Simulation summary

formula & symmetry & case & theory & result & lab value \\
\hline
C40 CrSi2 & P6222 & - & PBE & C$_{33}$ 407.1 GPa; C$_{44}$ 154.8 GPa; isotropic Poisson ratio (VRH) 0.182; longitudinal wave speed c$_{L}$ in a polycrystal 8.946 km/s; polycrystalline transverse sound velocity 5.577 km/s; Debye temperature from elastic constants 802.6 K & C33 385.2 GPa (single crystal), C44 149.1 GPa (single crystal), Poisson's ratio 0.18, Debye temperature 793 K (single crystal, from elastic constants, from the single-crystal elastic constants of Nakamura) \\
BaSnS$_{2}$ & R$\bar{3}$m, #166 & same cell size and shape as PbSnS$_{2}$ & PBE & C$_{33}$ 96.60 GPa; C$_{44}$ 55.74 GPa; isotropic Poisson ratio (VRH) 0.330; longitudinal wave speed c$_{L}$ in a polycrystal 4.734 km/s; polycrystalline transverse sound velocity 2.387 km/s; Debye temperature from elastic constants 267.5 K & unstrained BaSnS2 (monoclinic, P21/c): Debye temperature 198 K (powder, calorimetric, heat capacity) \\
D022 niobium trialuminide & I4/mmm, #139 & - & PBEsol & C$_{33}$ 284.8 GPa; C$_{44}$ 110.2 GPa; isotropic Poisson ratio (VRH) 0.176; longitudinal wave speed c$_{L}$ in a polycrystal 7.814 km/s; polycrystalline transverse sound velocity 4.901 km/s; Debye temperature from elastic constants 642.3 K & - \\
ordered Sn$_{0.5}$Si$_{0.5}$O$_{2}$ & P$\bar{3}$m1, #164 & - & PBEsol & C$_{33}$ 224.3 GPa; C$_{44}$ 14.12 GPa & - \\
Ga$_{3}$P$_{2}$Sb & I$\bar{4}$m2, #119 & - & PBEsol & C$_{33}$ 111.7 GPa; C$_{44}$ 51.13 GPa; isotropic Poisson ratio (VRH) 0.250; empirically estimated Vickers hardness 6.433 GPa; longitudinal wave speed c$_{L}$ in a polycrystal 5.163 km/s; polycrystalline transverse sound velocity 2.981 km/s & - \\
Ge$_{2}$Si & P3m1, #156 & - & PBEsol & C$_{33}$ 166.5 GPa; C$_{44}$ 48.38 GPa & - \\
CdI2-type hafnium(IV) sulfide & - & - & PBE+D3(BJ) & C$_{33}$ 44.17 GPa; C$_{44}$ 12.21 GPa; isotropic Poisson ratio (VRH) 0.211 & - \\
MgZn$_{2}$O$_{3}$ & P3m1, #156 & - & r2SCAN & C$_{33}$ 237.0 GPa; C$_{44}$ 37.88 GPa & - \\